Formula; Space group; System; Theory; Remark; Result; experiment
ordered Mg0.25Cd0.75S0.5Se0.5; #8; -3% biaxial strain in the (001) plane; PW91; -; conduction-band effective mass 0.13 m0; -
hafnium titanium nitride Hf3Ti4N7; #166; -; SCAN; -; V/N 10.3 Å3/atom; -
ordered Cd0.5Zn0.5Ga2O4; #216; -; PBEsol; -; conduction-band effective mass 0.21 m0; -
W3ReS8; P-6m2; at 4.5 GPa; rVV10; -; "cell parameter a 3.175 Å; lattice constant c 23.76 Å; D_calc 7.957 g/cm³; average nearest-neighbor distance 2.423 Å; ⟨d_NN⟩ (S site, 3-fold coordination) 2.423 Å"; -
cubic Laves phase YRh2; -; -2.25% biaxial strain in the (001) plane; PBEsol; -; "D_calc 9.667 g/cm³; average nearest-neighbor distance 2.727 Å; distance from yttrium to the closest atom in its first coordination shell 3.032 Å; maximum distance from Y to its first-shell neighbors 3.205 Å; ε_zz (z normal to the (001) plane) 2.611 %"; -
gray antimony (Sb); -; -; PBE+rVV10L; -; V/N 31.0 Å3/atom; volume = 30.14 Å³/atom (diffraction)
ordered Ba0.5Sr0.5HfO3; #123; -; HSEsol; -; calculated electronic band gap 5.02 eV; -
hcp Ag; #194; -; PBE; -; "density of states N(E) averaged over approximately E_F ± 0.2 eV 0.293 states/eV per atom; average v_F 13.16 10⁵ m/s; polycrystalline shear modulus in the Voigt-Reuss-Hill approximation 27.84 GPa; E_Hill 75.81 GPa; energy relative to fcc 1.66 meV atom⁻¹; VRH Poisson's ratio 0.361"; "Ag (Fm-3m): Young's modulus = 78 GPa, Poisson's ratio = 0.367 (293 K, isotropic aggregate); Ag (fcc, Fm-3m): shear modulus = 30.3 GPa"
barium tin lead oxide Ba2SnPbO6; #123; -; SevenNet-0 (machine-learned potential); -; "polycrystalline shear modulus in the Voigt-Reuss-Hill approximation 69.20 GPa; E_Hill 172.3 GPa; VRH Poisson's ratio 0.245; longitudinal sound velocity v_l (polycrystalline) 5.257 km/s; polycrystalline transverse sound velocity 3.056 km/s; θ_D from elastic constants 403.9 K"; -
cerium lanthanum oxide Ce2LaO3; #164; -; PBE; -; ΔH_f -2.83 eV atom⁻¹; -
Hf2AlC MAX phase; #194; -; MACE-MPA-0 (machine-learned potential); -; bulk modulus 146 GPa; -
beta-Ge3N4; #176; started as P63/m; HSE06@PBE; -; calculated min. direct gap 3.629 eV; -
Hf2TiWSi8; C222; +2.25% shear strain between [001] and [100]; PBE; -; "density of states N(E) averaged over approximately E_F ± 0.4 eV 0.305 states/eV per atom; strain-induced change in total energy 2.603 meV atom⁻¹; shearing stress (τ) 2.504 GPa"; -
hafnium molybdenum nitride HfMo2N3; #12; -; PBEsol; -; "cell parameter a 12.49 Å; lattice parameter b 2.919 Å; lattice constant c 7.563 Å; D_calc 10.99 g/cm³; average nearest-neighbor distance 2.173 Å; lattice angle β of the conventional cell 115.3 °"; -
Si7C; #8; -; MACE-MPA-0 (machine-learned potential); -; V/N 17.7 Å3/atom; -
AuTa intermetallic; #123; -; PBEsol; -; "density of states N(E) averaged over approximately E_F ± 0.2 eV 0.661 states/eV per atom; average v_F 6.291 10⁵ m/s; polycrystalline shear modulus in the Voigt-Reuss-Hill approximation 83.79 GPa; E_Hill 223.0 GPa; stiffness matrix element C11 318.3 GPa; stiffness matrix element C12 146.1 GPa"; -
Cu6SeS5; #156; +3% shear strain between [0001] and [1-100]; PBE; -; density of states N(E) averaged over approximately E_F ± 0.4 eV 0.310 states/eV per atom; -
β-Sn3N4; #176; -; r²SCAN; -; V/N 16.7 Å3/atom; -
SnSi5Ge6; P-4m2; +3.38% shear strain between [110] and [001]; PBEsol; doubtful: the gap is so narrow that the bands may be crossed or inverted; calculated min. direct gap 0.156 eV; -
D022-TiGa3; I4/mmm; -; LDA; -; calculated electronic band gap 0.00 eV; band gap = 0 eV (tetragonal, a metal, no gap)
Ag2Cr3TaO8; P63mc; -; r²SCAN; -; largest single-site spin moment (m_max) 2.940 μB; -
Zr2TaCo3 intermetallic; #8; -; EAM (force field); doubtful: it relaxed to a cell whose proportions differ from the given one's by over 8%; "polycrystalline shear modulus in the Voigt-Reuss-Hill approximation 28.72 GPa; E_Hill 80.48 GPa; VRH Poisson's ratio 0.401; longitudinal sound velocity v_l (polycrystalline) 4.264 km/s; polycrystalline transverse sound velocity 1.732 km/s; θ_D from elastic constants 233.6 K"; -
AlCu intermetallic; #11; +2% biaxial strain in the (010) plane; PET-MAD-S 1.6 (machine-learned potential); -; "strain-induced change in total energy 5.509 meV atom⁻¹; average in-plane stress (tensile positive) 3.214 GPa"; -
ZrHf2NbN4; Cmmm; -1.2% uniaxial strain along [010]; PBEsol; -; "density of states N(E) averaged over approximately E_F ± 0.2 eV 0.359 states/eV per atom; strain-induced change in total energy 3.343 meV atom⁻¹; longitudinal stress in uniaxial tension (+) or compression (−) -7.826 GPa"; -
Ba3Cr4O9; R-3; -; PBE+U; -; total magnetic moment per atom 0.00 Bohr magnetons per atom; -
cubic perovskite LaCoO3; -; -; PBE; doubtful; total magnetic moment per atom 0.32 Bohr magnetons per atom; LaCoO3 (phase not stated): saturation moment per atom = 0.12 μB (10 K, tensile-strained epitaxial film on LSAT(110), magnetization curve)
Co4AlSiO8; #216; +2.4% uniaxial strain along [111]; PET-OMat-S (machine-learned potential); -; V/N 10.1 Å3/atom; -
NbNi9Al2 intermetallic; #123; +0.75% uniaxial strain along [100]; PBEsol; -; V/N 11.2 Å3/atom; -
thulium iron carbide Tm3Fe7C2; #194; -; PBE; -; "cell parameter a 5.102 Å; lattice constant c 13.86 Å"; -
Nb2WTiO8; Pm; +0.8% biaxial strain in the (001) plane; MACE-MPA-0 (machine-learned potential); -; V/N 12.1 Å3/atom; -
rock-salt BaSe; Fm-3m; -; r²SCAN; without LO-TO splitting; highest optical phonon frequency at Γ 108 cm⁻¹; highest zone-centre phonon = 100 cm⁻¹ (infrared reflection TO mode)
LaTiAl4 intermetallic; #191; -; rev-vdW-DF2; -; density of states N(E) averaged over approximately E_F ± 0.2 eV 0.626 states/eV per atom; -